[r2SCAN meta-GGA] In4AlN4As [R3m, #160], +2.4% uniaxial strain parallel to [0001]: average strain perpendicular to the loading direction = -0.598 %
[DFT (PBEsol)] Sr5La [P4/mmm, #123]: B0 = 15 GPa
[DFT (PBEsol)] Nb4N5 [I4/m]: E_f = -1.28 eV/atom
[optB88-vdW] ZrS2O6 [P-3m1]: V/N = 14.7 Å³ per atom
[DFT (PBEsol)] Rb2InGaAs2O [Cm], at 2 GPa: V/N = 24.1 Å³ per atom
[HSE06 hybrid DFT] CsKMoOF5 [Imm2, #44], under biaxial strain of +2% in the (010) plane, other dimensions fixed: calculated band gap = 3.41 eV
[DFT (PBEsol)] KBiHf2O6 [R3, #146]: V/N = 13.9 Å³ per atom
[r2SCAN meta-GGA] Pt2Ge3 [P6_3/mmc, #194], same cell size and shape as Pt2Si3: mean distance to the closest neighbouring atom = 2.463 Å, average distance from the Ge site to the atoms in its nearest-neighbour shell = 2.515 Å
[PET-OMat-S (machine-learned potential)] MgNbCu2 [Fm-3m]: V/N = 15.1 Å³ per atom
[PBEsol+D3(BJ)] Al2Cu [I4/mmm]: electronic density of states near the Fermi level (within about 0.2 eV) = 0.344 states/eV per atom, Fermi velocity averaged over the Fermi surface = 11.34 10⁵ m/s
[r²SCAN+SOC] Zr3W2 [I4/mmm], on the lattice of Ta3W2: electronic density of states near the Fermi level (within about 0.2 eV) = 1.337 states/eV per atom
[HSEsol] lanthanum ferrite (LaFeO3) [R-3c, #167], all spins aligned parallel: magnetic moment = 1.00 μB per atom; vs expt.: LaFeO3 (orthorhombic perovskite, Pnma): saturation moment per atom 0.0088 μB (single crystal, in a saturating field, weak ferromagnetic moment of canted antiferromagnet)
[PET-OMat-S (machine-learned potential)] TaCu [P2_1/m, #11]: Hill shear modulus = 48.81 GPa, Hill Young's modulus EH = 133.9 GPa, Poisson's ratio (Voigt–Reuss–Hill average) = 0.371, polycrystalline longitudinal sound velocity = 4.212 km/s, isotropic aggregate VS = 1.906 km/s, Debye characteristic temperature from elastic data = 258.8 K
[DFT (PBEsol)] Cs2RuF6 [P-3m1, #164]: V/N = 18.4 Å³ per atom
[r2SCAN meta-GGA] tetragonal thallium indium ditelluride, -3% equibiaxial strain in (100): energy difference ΔE with respect to the unstrained lattice = 9.978 meV per atom, average of the two in-plane principal stresses (tension taken as positive) = -1.612 GPa
[vdW-DF-C09] Au2InBi [P4/mmm]: calculated band gap = 0.00 eV
[r²SCAN+SOC] hexagonal WC [P-6m2], -1.2% uniaxial strain along [1-100]: V/N = 10.3 Å³ per atom; vs expt.: unstrained WC (P-6m2): volume 10.38 Å³/atom (300 K, diffraction)
[PET-MAD-S 1.6 (machine-learned potential)] Li3BiTe4 [I4/mmm]: V/N = 27.8 Å³ per atom
[DD-r²SCANH] AuS2Cl [C222_1, #20], [100] axis strained by +1%, remaining dimensions unchanged: calculated band gap = 1.88 eV
[PET-OMAD-S (machine-learned potential)] Pb3Sn3Se4Te2 [C2/m]: Hill shear modulus = 21.69 GPa, Hill Young's modulus EH = 56.35 GPa, Poisson's ratio (Voigt–Reuss–Hill average) = 0.299, polycrystalline longitudinal sound velocity = 3.203 km/s, isotropic aggregate VS = 1.715 km/s, Debye characteristic temperature from elastic data = 185.5 K
[HISS] Ni3CuAl2 [P3m1, #156], +1.2% equibiaxial strain in (11-20): V/N = 12.0 Å³ per atom
[TASK] LiCuSO4 [I-4]: CBM effective mass = 0.62 m_e
[vdW-DF-C09] LaAlSiO [P6_3mc, #186]: calculated band gap = 0.42 eV
[PET-OMAD-S+D3(BJ) (machine-learned potential)] Na5AuCl4 [C2/m, #12]: B0 = 27 GPa